Compound, Space group, experiment, Theory, Remark, Formation energy per atom [eV per atom]
Cu4PtRuMg2, No. 139, -, SevenNet-l3i5 (machine-learned potential), -, -0.09
ZrRhPdCu, Pmmm, -, r²SCAN, -, -0.67
YCaNO, No. 123, -, HSE06, -, -2.41
Nb2IrPt5, I4/mmm, -, r²SCAN, -, -0.58
ZnAsInS4, No. 74, -, PBEsol, -, -0.46
Fr2KScI6, Fm-3m, -, PBEsol, -, -1.58
Nb2TiZrN4, No. 25, -, r²SCAN, -, -1.56
AgSrAsO4, No. 63, -, N12, -, -1.64
Zr2NbC, No. 63, -, PET-MAD-S 1.6 (machine-learned potential), -, -0.22
AlZnAu2Mg, No. 156, -, HSE06, -, -0.43
PtAgKF6, No. 149, -, PET-MAD-S 1.6+D3(BJ) (machine-learned potential), -, -1.89
SnCuAu4, No. 65, -, r²SCAN, -, 0.01
AgBGeO4, I-4, -, RPA@r2SCAN, -, -1.74
SrBa2S3, No. 164, -, RPA@r2SCAN, -, -2.51
In4Ag2Y, No. 123, -, PET-MAD-S 1.6 (machine-learned potential), -, -0.29
AlSBr, C2/m, -, r2SCAN+D3(BJ), -, -1.38
NbPtSi, P63mc, -, r²SCAN, -, -0.66
TaScCa2O6, No. 148, -, r2SCAN+D3(BJ)-ATM, -, -3.52
MgMoRh2, P4/mmm, -, PET-OMAD-S (machine-learned potential), -, -0.31
Ru2LaSb2, No. 139, -, PBEsol, -, -0.50
anti-rutile dititanium nitride, -, formation enthalpy -397.4 kJ/mol (handbook value quoted as experimental), LDA, doubtful: it includes the strain energy of another functional's geometry, -1.63
AuNi4Sc, No. 216, -, SevenNet-0 (machine-learned potential), -, -0.40
Hf2Zr2Al3, P6/mmm, -, HSE06, -, -0.46
AlIn6N7, No. 119, -, PET-MAD-S 1.6 (machine-learned potential), -, -0.30